When Sr4BiTe2Br (I4/mmm) is calculated with GGA-PBEsol, the volume is 36 Å³ per atom. When BaLaAu2Sn2 (P-3m1) (under uniaxial strain of +1.5% in the [0001] direction) is calculated with r²SCAN, the volume is 29 Å³ per atom. We ran MACE-MPA-0 (machine-learned potential) on Ba6HfO8 (Fm-3m) and found that its volume is 21 Å³ per atom. We ran rVV10 on Hf3SSeTe4 (P3m1) and found that its volume is 29 Å³ per atom. We ran DFT-LDA on Rb2Au2SeTe (Amm2) and found that its volume is 32 Å³ per atom. We ran HSE on primitive-mixed CuAu CZTS (-3.6% biaxial strain parallel to (001)) and found that its volume is 20 Å³ per atom. In the lab, unstrained Cu2ZnSnS4 (I-4) shows a volume of 20.02 Å³/atom (293 K, diffraction). When CsK4CuO2Se (P4/mmm) (under uniaxial strain of +0.75% in the [001] direction) is calculated with PBEsol+D3, the volume is 28 Å³ per atom. We ran SevenNet-l3i5 (machine-learned potential) on Rb2InScS4 (P2/m) and found that its volume is 25 Å³ per atom. When Ru2GaP (P4/mmm) is calculated with rev-vdW-DF2, the volume is 13 Å³ per atom. When PbMgSnTe3 (Imm2) is calculated with revTPSS, the volume is 31 Å³ per atom. When Cs6Au2IBr3 (C2) is calculated with GGA-PBEsol, the volume is 48 Å³ per atom. We ran HSE on TiNiCuAl (P63mc) and found that its volume is 13 Å³ per atom.